When In4Se3S (space group P3m1, #156) is calculated with PBEsol0, the calculated largest energy gap near the Fermi level is 1.708 eV and the calculated gap between the highest occupied and lowest unoccupied levels is 1.708 eV.

When silver(I) nitrate (AgNO3) (space group R3c, #161) is calculated with HSE06@PBE, the calculated largest energy gap near the Fermi level is 3.458 eV and the calculated gap between the highest occupied and lowest unoccupied levels is 3.458 eV.

We ran GGA-PBEsol on copper replacing zinc in MgZnO2 (space group P3m1, #156) (site fraction 1/9) and found that its calculated largest energy gap near the Fermi level is 1.000 eV and its calculated gap between the highest occupied and lowest unoccupied levels is 0.000 eV. Experimentally, MgZnO2 (alloy, P63mc) has a band gap of 4.5 eV (film).

We ran HSE06@PBE on α-cristobalite-like carbon dioxide (space group P41212, #92) and found that its calculated largest energy gap near the Fermi level is 9.022 eV and its calculated gap between the highest occupied and lowest unoccupied levels is 9.022 eV.